DFT results

formula; space group; case; theory; remark; result; experiment
monoclinic SrMgP2O7; P21, No. 4; -; r²SCAN+rVV10; -; "mass per unit volume 3.43 g/cm³; cohesive energy 5.71 eV/atom"; -
trigonal Ba2Pt; P-3m1, No. 164; -; DFT (PBE); -; magnetic moment per atom 0.0 Bohr magnetons per atom; -
monoclinic Na3Sc2(PO4)3; C2/c, No. 15; -; r2SCAN meta-GGA; -; magnetic moment per atom 0.0 Bohr magnetons per atom; -
tetragonal EuPd2PtP; P4/nmm, No. 129; -; r2SCAN meta-GGA; -; "largest atom-resolved magnetic moment 6.67 Bohr magnetons; saturation magnetization 0.86 T; modulus of the electron spin polarization P(EF) 53 %; lowest energy among non-FM spin configurations, referenced to FM 4 meV per magnetic atom"; -
RbAlMo2O8; P-3m1; -; r2SCAN meta-GGA; -; ΔHf -2.4 eV/atom; -
monoclinic Rh2GeBi; P21/c, No. 14; -; r2SCAN meta-GGA; -; "mass per unit volume 11.32 g/cm³; energy relative to the most stable decomposition products 7 meV per atom; cohesive energy 4.66 eV/atom; DOS at EF 0.39 per eV per atom"; -
monoclinic SrPr3Ni4; P21/m, No. 11; compare: mixture; LDA against the same mixture relaxed again; -; LDA decomposition energy (compound minus competing-phase mixture) 43 meV per atom; -
+0%-strained GaN heterostructure with four AlN and then two GaN monolayers, a top layer of NbN and indium in plane 2 of the channel; -; -; PBE; planes in order from the GaN; "sheet electron density 9.35 10¹²/cm²; smallest buckling amplitude among the nitride planes 0.58 Å; depth of the confined electron gas 3.92 Å; intersubband energy separation ΔE 0.793 eV"; -
tetragonal NaYF4; P4/nbm, No. 125; -; r2SCAN meta-GGA; -; ΔHf -4.0 eV/atom; NaYF4 (alloy, P-6): formation enthalpy = -3.992 eV/atom (298 K, oxide melt solution calorimetry)
rhombohedral Mg3Ga2S6; R3, No. 146; -; HSE06 hybrid DFT; -; computed minimum direct band gap 3.25 eV; -
orthorhombic Li2SnS3; Imm2, No. 44; -; an optimally tuned hybrid (PBE-based); -; "tuned fraction of short-range exact exchange 34.7 %; ⟨r²⟩ − ⟨r⟩² of the Wannier function used for tuning 1.90 Å²"; -
tetragonal V4CuGe3; I4/mcm, No. 140; -; DFT-LDA; -; ΔHf -0.3 eV/atom; -